First-principles data

* MgCdSn₂O₆ [R3], (10-10)-plane biaxial strain: +1.5%: SevenNet-0 (machine-learned potential) volume per atom 13 Å³ per atom
* Mg3O2S [P-3m1]: WC Debye temperature ΘD from the average sound velocity 719.2 K
* La₃In₄Ge [I4/mcm], (110)-plane biaxial strain: +0.75%: DFT-PBEsol calculated bandgap 0.0 eV
* Cd₂V₂O₇ [Fd-3m], keeping the Cd₂Ta₂O₇ lattice: DFT-PBEsol average nearest-neighbor distance 2.017 angstrom, average V-site bond length (6 nearest neighbors) 1.929 angstrom
* L12 PtAu3 [Pm-3m]: DFT (r2SCAN) volume per atom 17 Å³ per atom
* FeRu [Pm-3m], +2% biaxial strain in the (001) plane, other dimensions held: DFT-PBE N(E) within ~0.4 eV of EF 0.995 states/eV per atom, max. atomic spin moment ms 2.606 Bohr magnetons
* MnC₂O₆ [P2₁/c], (001)-plane biaxial strain: +2.4%: PBE+D3(BJ) max. atomic spin moment ms 2.897 Bohr magnetons, strain-induced change in total energy 0.163 meV/atom, average in-plane stress (tensile positive) 0.312 GPa
* wurtzite MgO [P6₃mc]: MACE-MPA-0+D3(BJ) (machine-learned potential) (remark: without LO-TO splitting) top zone-centre optical mode 529 cm-1; vs measured: MgO (rocksalt, Fm-3m): highest zone-centre phonon 396 cm⁻¹ (single crystal, 300 K, infrared spectroscopic ellipsometry)
* ScInO₃ [R3c], at a pressure of 3 GPa: MACE-MPA-0+D3(BJ) (machine-learned potential) volume per atom 12 Å³ per atom
* CdHg₃Te₄ [P-4m2], +1.5% shear, axes [100] and [001]: DFT-PBEsol average nearest-neighbor distance 2.815 angstrom, shortest bond length from Cd to its first coordination sphere 2.809 angstrom, longest Cd–neighbour distance in the first coordination sphere 2.815 angstrom
* GeSe [P6₃mc], at a pressure of 2 GPa: revTPSS (remark: doubtful: it includes the strain energy of another functional's geometry) enthalpy referenced to the rock salt (B1) polymorph 234.4 meV/atom
* cubic CaZrO₃ [Pm-3m]: PBE0@PBE calculated lowest direct bandgap 6.352 eV
* MnFePt₆ [Fm-3m], keeping the MnFeNi₆ lattice: DFT-PBE average nearest-neighbor distance 2.515 angstrom, average Pt-site bond length (12 nearest neighbors) 2.515 angstrom
* Ge₅STe₄ [Cm], (001)-plane biaxial strain: +2.4%, cell clamped out of plane: DFT (r2SCAN) directional harmonic mean hole mass ⟨1/mh*⟩⁻¹ 0.294 m0, strain-induced change in total energy 6.301 meV/atom, average in-plane stress (tensile positive) 1.623 GPa
* LuSi2TaO8 [I-4], +2.4% biaxial strain in the (001) plane, other dimensions held: MACE-MPA-0+D3(BJ) (machine-learned potential) strain-induced change in total energy 20.06 meV/atom, average in-plane stress (tensile positive) 12.95 GPa
* W4S7Te [P3m1]: PET-OMAD-S+D3(BJ) (machine-learned potential) (remark: without LO-TO splitting) top zone-centre optical mode 432 cm-1
* GeSi₃O₈ [C2/m], (100)-plane biaxial strain: -0.5%: CHGNet 0.3.0 (machine-learned potential) strain-induced change in total energy 0.582 meV/atom, average in-plane stress (tensile positive) -2.097 GPa
* HfVNbN₃ [Imm2]: PET-MAD-S 1.6 (machine-learned potential) volume per atom 10 Å³ per atom
* ThNi2Si2 [I4/mmm]: AM05 N(E) within ~0.2 eV of EF 0.551 states/eV per atom
* Ga₃ScO₆ [R32]: r2SCAN+D3(BJ) volume per atom 10 Å³ per atom
* TaW₂SiGe₅ [Cm]: PET-MAD-S 1.6 (machine-learned potential) arithmetic mean of the Voigt and Reuss shear moduli 137.1 GPa, VRH-averaged elastic modulus E 322.3 GPa, Poisson's ratio (Hill) 0.175, longitudinal wave speed cL in a polycrystal 5.505 km s⁻¹, aggregate shear-wave velocity VS 3.454 km s⁻¹, Debye temperature ΘD from the average sound velocity 458.2 K
* Rb₂MoPAs [Immm]: SevenNet-0 (machine-learned potential) K0 46 GPa
* RuPdGe₂ [Pmn2₁], (100)-plane biaxial strain: +0.75%: DFT (r2SCAN) strain-induced change in total energy 1.584 meV/atom, average in-plane stress (tensile positive) 2.329 GPa
* wurtzite CdTe [P6₃mc]: PBEsol+D3(BJ) arithmetic mean of the Voigt and Reuss shear moduli 11.66 GPa, VRH-averaged elastic modulus E 32.25 GPa, C11 62.45 GPa, C12 41.52 GPa, C13 33.64 GPa; vs measured: CdTe (F-43m): shear modulus 13.9 GPa (polycrystal), Young's modulus 38.4 GPa
* YLiOS [P3m1]: PBE0@PBE calculated lowest direct bandgap 4.344 eV
* Zr₃Ni₃Sb₄ [I-43d], at a pressure of 7.5 GPa: DFT (r2SCAN) volume per atom 18 Å³ per atom; vs measured: Zr3Ni3Sb4 (I-43d) at ambient pressure: volume 18.60 Å³/atom (295 K, diffraction)
* Ru, (0001)-plane biaxial strain: +1%, cell clamped out of plane: DFT-PBE N(E) within ~0.2 eV of EF 0.791 states/eV per atom, average band velocity magnitude at EF 6.864 10⁵ m/s
* AgCu2Sb [F-43m]: DFT-PBEsol N(E) within ~0.2 eV of EF 0.336 states/eV per atom, average band velocity magnitude at EF 6.284 10⁵ m/s
* Ge₂SSe₃ [C2], [001] axis strained uniaxially by -0.8%: DFT (r2SCAN) static dielectric constant ε0 9
* trigonal Te [P3221]: PET-MAD-S 1.6+D3(BJ) (machine-learned potential) softest optical mode frequency at q = 0 (negative if unstable) 86.62 cm-1
* MnFe2 [P-3m1]: DFT-PBE cell length a 4.012 angstrom, unit-cell edge length c 2.427 angstrom, ρ 8.178 g cm⁻³, average nearest-neighbor distance 2.427 angstrom, shortest bond length from Mn to its first coordination sphere 2.427 angstrom, longest Mn–neighbour distance in the first coordination sphere 2.455 angstrom
* stannite-type Cu₂ZnSnSe₄, (001)-plane biaxial strain: -1.2%: DFT (r2SCAN) cell length a 5.623 angstrom, unit-cell edge length c 11.59 angstrom, ρ 5.684 g cm⁻³, average nearest-neighbor distance 2.432 angstrom, shortest bond length from Zn to its first coordination sphere 2.464 angstrom, longest Zn–neighbour distance in the first coordination sphere 2.464 angstrom; vs measured: unstrained Cu2ZnSnSe4 (stannite, I-42m): a = 5.681, c = 11.34 Å (300 K), density 5.67 g/cm³ (298 K)